[DFT-HSE06] Li₂CdSiTe₄ (I4̄2m) (remark: doubtful): mean electron effective mass = 0.18 m_e
[DFT-r2SCAN] ZnCd₃STe₃ (R3m): hole mass (harmonic mean over directions) = 0.231 m_e
[r²SCAN+SOC] Ba₃PtO₄ (I4/mmm), under biaxial strain of -1% in the (001) plane: calculated band gap = 1.89 eV
[DFT-PBEsol] Ir₂RhCu (Pmm2): phonon-limited resistivity at 300 K = 12.7 μΩ cm
[BEEF-vdW] LiO₂Cl (Cmcm): lowest optical phonon at the zone centre (negative if imaginary) = 61.58 cm⁻¹
[r²SCAN+rVV10] PbSe (I4/mmm), at 2 gigapascals: lattice constant a = 4.291 Å, lattice constant c = 12.66 Å, density = 8.155 g/cm³, mean distance to the nearest neighbour = 2.782 Å, mean distance from the Pb site to its 6 nearest neighbours = 3.068 Å; vs measured: PbSe (Fm-3m) at ambient pressure: density 8.15 g/cm³ (300 K)
[DFT-HSE06] SnCdSe₂ (P6₃mc): calculated band gap = 0.69 eV
[PET-MAD-S 1.6 (machine-learned potential)] CaAu2Ga3 (P6/mmm): shear modulus (Hill average) = 18.58 GPa, Young's modulus (Hill average) = 51.30 GPa, elastic constant C11 = 92.54 GPa, elastic constant C12 = 50.66 GPa, elastic constant C13 = 58.21 GPa, elastic constant C33 = 142.8 GPa
[DFT-PBEsol] ZrMo₂CN₂ (I4mm): formation energy = -0.68 eV/atom
[DFT-PBEsol] ZrCuAl2 (P4/mmm): formation energy = -0.44 eV/atom
[optB88-vdW] TaPt₂ (Immm): volume = 16.2 Å³/atom; vs measured: TaPt2 (Cmcm): volume 15.90 Å³/atom (diffraction)
[r²SCAN+D3(BJ)] 2H-WSe₂, uniaxial strain ∥ [0001]: -3%, transverse dimensions constant: mean distance to the nearest neighbour = 2.527 Å, shortest distance from W to its first shell of neighbours = 2.527 Å, longest distance from W to its first shell of neighbours = 2.527 Å
[DFT-PBEsol] Y₂O₂S (C2/c): formation energy = -3.20 eV/atom
[BLYP] ZnPt₂In (Pmm2): density of states within about 0.2 eV of the Fermi level = 0.292 states/eV per atom, mean Fermi velocity = 10.43 10⁵ m/s
[PBEsol+D3(BJ)] InGa₃P₂Sb₂ (Pm), -3% [100] uniaxial strain: density of states within about 0.2 eV of the Fermi level = 0.057 states/eV per atom
[HSE03] TiNH (F4̄3m), +1.5% shear, axes [001] and [110] (remark: without LO-TO splitting): highest zone-center phonon frequency = 1197 cm-1